Simulation summary

cubic SnO2 [Pa-3] by DFT-HSE06 -> computed maximum gap around the Fermi energy 2.675 eV, computed HOMO-LUMO energy gap ΔEHL 2.675 eV [experiment: SnO2 (P42/mnm): band gap = 3.6 eV (bulk)]
CaSiN2 [I-42d], Sb substituting for Si, 1 in 16 by OFR2 -> computed maximum gap around the Fermi energy 2.598 eV, computed HOMO-LUMO energy gap ΔEHL 0.325 eV [experiment: undoped CaSiN2 (Pbca): optical gap = 4.5 eV (at an unstated temperature, by diffuse reflectance)]